Mo₃WO₁₂ (space group Cm, no. 8), +2.4% biaxial strain in the (001) plane
functional: GGA-PBEsol
volume per atom: 14.2 Å^3/atom

Pd₄AlGa₃ (space group Im3̄m, no. 229)
functional: GGA-PBEsol
volume per atom: 14.3 Å^3/atom

Na₂Cu₂HfTe₄ (space group C2/m, no. 12)
functional: r²SCAN
volume per atom: 25.7 Å^3/atom

ZnSc₂Hf (space group P4/mmm, no. 123)
functional: r2SCAN+SOC
volume per atom: 20.9 Å^3/atom

Mg₃Ag₂In (space group P4/mmm, no. 123)
functional: SG4
volume per atom: 19.2 Å^3/atom

Sn₅GeSi₃C (space group Cm, no. 8), -4.5% biaxial strain in the (001) plane
functional: SOGGA
volume per atom: 23.1 Å^3/atom

Gd3GaO (space group P-4m2)
functional: HSE
volume per atom: 21.6 Å^3/atom

L12 Mn3Ge (space group Pm-3m), -2% biaxial strain in the (001) plane
functional: HSEsol
remark: doubtful
volume per atom: 15.7 Å^3/atom

InAl₃As₄ (space group P3m1, no. 156)
functional: HSE
volume per atom: 24.2 Å^3/atom

HfPdCuIn (space group F4̄3m, no. 216)
functional: r²SCAN
volume per atom: 16.8 Å^3/atom

Hf2ZrTiS4Se4 (space group C2/m)
functional: optB88-vdW
volume per atom: 23.4 Å^3/atom

GaAl₃As₂PSb (space group Pm, no. 6), +0.5% biaxial strain in the (001) plane
functional: PET-OMAD-S (machine-learned potential)
volume per atom: 23.9 Å^3/atom

Ta₅Nb₃Pt₄ (space group I4mm, no. 107)
functional: r2SCAN+SOC
volume per atom: 17.1 Å^3/atom

BaCd3Te4 (space group Cmmm)
functional: PET-MAD-S 1.6 (machine-learned potential)
volume per atom: 31.9 Å^3/atom

Ba2ZnO2I2 (space group C2/m)
functional: r²SCAN
volume per atom: 28.0 Å^3/atom

Hf₂Au₃Li (space group P4mm, no. 99)
functional: r²SCAN
volume per atom: 18.0 Å^3/atom

Mg₄SnS₅ (space group Immm, no. 71)
functional: GGA-PBEsol
volume per atom: 18.9 Å^3/atom

Sn₂ZrS₄Te₂ (space group P3m1, no. 156)
functional: optB88-vdW
volume per atom: 26.5 Å^3/atom

InGaZnO₄ (IGZO) (space group R3m, no. 160), +1% uniaxial strain along [0001]
functional: GGA-PBEsol
volume per atom: 11.7 Å^3/atom

W5Mo4 (space group I4/mmm), -3% biaxial strain in the (100) plane
functional: HSE
volume per atom: 15.0 Å^3/atom

CsRbGaInO4 (space group P2/m)
functional: GGA-PBEsol
volume per atom: 15.0 Å^3/atom

hafnium tin carbide MAX phase (space group P6₃/mmc, no. 194)
functional: SOGGA
volume per atom: 16.8 Å^3/atom

PbSi₃O₈ (space group P2/m, no. 10)
functional: LDA
volume per atom: 9.1 Å^3/atom

SiGe5 (space group P-4m2)
functional: SOGGA
volume per atom: 22.0 Å^3/atom

fluorite-type PtSn₂
functional: WC
volume per atom: 22.5 Å^3/atom
measured: volume = 22.19 Å³/atom (diffraction)

Ga₂Al₃N₅ (space group R3m, no. 160), at 2 GPa
functional: r²SCAN
volume per atom: 10.7 Å^3/atom

Pt₂CuZn (space group Cmmm, no. 65)
functional: HSE12s
volume per atom: 13.9 Å^3/atom

wurtzite indium arsenide
functional: BEEF-vdW
volume per atom: 30.3 Å^3/atom
measured: InAs (F-43m): volume = 27.79 Å³/atom (diffraction)

ScInCO (space group P6₃mc, no. 186)
functional: LDA
volume per atom: 13.2 Å^3/atom

TiIrZnAl (space group F4̄3m, no. 216)
functional: GGA-PBEsol
volume per atom: 14.1 Å^3/atom

Hg₅Se₄Te (space group R3̄m, no. 166)
functional: PET-MAD-S 1.6 (machine-learned potential)
volume per atom: 24.8 Å^3/atom

Ga₄PAsSb₂ (space group R3m, no. 160), at 6 GPa
functional: HSE
volume per atom: 23.3 Å^3/atom